Simulation summary

## fluorite-type LuH₂ [Fm-3m, cubic], +1.5% (110) biaxial strain
DFT (r2SCAN) results
remark: without LO-TO splitting
highest phonon wavenumber at q = 0 (without LO–TO splitting): 1202 cm^-1
lab value: unstrained LuH2 (Fm-3m): highest zone-centre phonon 1200 cm⁻¹ (powder, Raman spectroscopy)